{"formula": "LiRuS6Zr2", "sg": "R-3", "xc": "r2SCAN+rVV10", "largest local moment [Bohr magnetons]": 0.64, "magnetic polarization J [T]": 0.06, "magnitude of the spin polarisation P at the Fermi energy [%]": 100, "energy of the lowest non-ferromagnetic order relative to the ferromagnetic state [meV per magnetic atom]": 9}
{"formula": "Cl2O8Sr", "sg": "C2/m", "xc": "r²SCAN", "calculated Eg^dir [eV]": 6.65}
{"formula": "CeRbSe2", "sg": "R-3m", "xc": "r2SCAN+rVV10", "volume [Å³/atom]": 32.9, "experiment": "volume 32.86 Å³/atom (153 K, diffraction)"}
{"formula": "MnGa2N3", "sg": "Cmc21", "xc": "r²SCAN", "theoretical density [g/cm³]": 5.65, "energy relative to competing phases [meV/atom]": 156, "cohesion energy [eV atom⁻¹]": 4.35, "N(EF) [per eV per atom]": 0.13}